Calculated properties

[Boltzmann equation in r²SCAN] SnTiO4 (P2/c): lattice thermal conductivity (κ_xx + κ_yy + κ_zz)/3 at 300 K in r2SCAN = 11.7 W/mK
[r²SCAN+rVV10] Tl4HfSe4 (P-43m): mean atomic volume = 32 Å³/atom; vs measured: Tl4HfSe4 (P-1): volume = 28.61 Å³/atom (296 K, diffraction)
[r²SCAN+rVV10] Ag2CaSrP2 (P-3m1): electron effective mass = 0.61 m_e
[DFT (PBEsol)] ScAgHg2 (Fm-3m): theoretical band gap = 0.0 eV
[r2SCAN meta-GGA] Y2YbLa2 (R-3m): net magnetization = 0.2 μ_B/atom
[r2SCAN meta-GGA] ScS (P63/mmc): ρ(300 K) for 8 nm × 8 nm wire from r2SCAN = 56.9 μΩ·cm
[r2SCAN meta-GGA] CaRh2B2 (Fddd): fraction of incident solar radiation absorbed by a flat surface = 50 %, localised surface plasmon Q factor (−ε_1/ε_2) for 633 nm light = 0.00, reflectance at 633 nm = 47 %, T_vis (daylight, 10 nm thick film) = 23 %, difference in %R between polarizations (λ = 633 nm) = 10 points, second-highest principal plasma energy divided by the highest = 0.96
[PBE, from the Fermi surface] RhRu3Ta2B4 (P1): direction-averaged plasma frequency = 1.76 eV
[r²SCAN+rVV10] Ti3Li2S6 (R-3): decomposition energy (negative if stable) = -5 meV atom⁻¹, DOS at E_F = 0.46 per eV per atom
[r2SCAN meta-GGA] RhThSi3 (I4mm): mean atomic volume = 18 Å³/atom
[r²SCAN+D4] HfSeS (R3m), temperature: 300: lattice contribution to the thermal conductivity at 300 K, maximized over direction (Boltzmann equation, r2SCAN functional) = 14.85 W/mK, lowest directional κ_L at 300 K (r2SCAN+vdW) = 1.50 W/mK, max/min LTC anisotropy at 300 K (DFT-r2SCAN + BTE) = 9.89, Tr(κ_L)/3 of the isotopically pure material at 300 K (BTE, r2SCAN functional) = 10.47 W/mK, r2SCAN BTE mode-averaged phonon linewidth normalized by frequency at 300 K = 3.0 %, Λ_50 at 300 K (phonon BTE, r2SCAN) = 75.2 nm
[r²SCAN+rVV10] ScNaRb2Cl6 (Fm-3m): electron effective mass = 3.90 m_e
[r²SCAN+rVV10] Bi5PdLi4 (P4/mmm): mean atomic volume = 23 Å³/atom
[r2SCAN meta-GGA] LuMgCo2B8 (Amm2) (remark: the magnetic order is undecided): net magnetization = 0.1 μ_B/atom
[phonons alone in r²SCAN, at 300 K] PbGa3Zn2Ba5 (P-6m2): electron mean free path at 300 K = 11.1 nm
[r2SCAN meta-GGA] GaInCa (Pnma): ΔE_f = -0.5 eV atom⁻¹